Benchmark for Eu2PI (R-3m)

### Lattice constant a
| source | value | notes |
|---|---|---|
| experiment | 4.445 Å | anti-NaFeO2 type |
| PBEsol | 4.269 Å | calculated |

### Lattice constant c
| source | value | notes |
|---|---|---|
| experiment | 23.126 Å | anti-NaFeO2 type |
| PBEsol | 22.25 Å | calculated |

### Volume
| source | value | notes |
|---|---|---|
| experiment | 32.98 Å³/atom | diffraction |
| PBEsol | 29.26 Å³/atom | calculated |
| PBE | 31.64 Å³/atom | calculated |
| r2SCAN+rVV10 | 31 Å³/atom | calculated |
| SevenNet-l3i5 (machine-learned potential) | 32.47 Å³/atom | calculated |
| r²SCAN | 31.87 Å³/atom | calculated |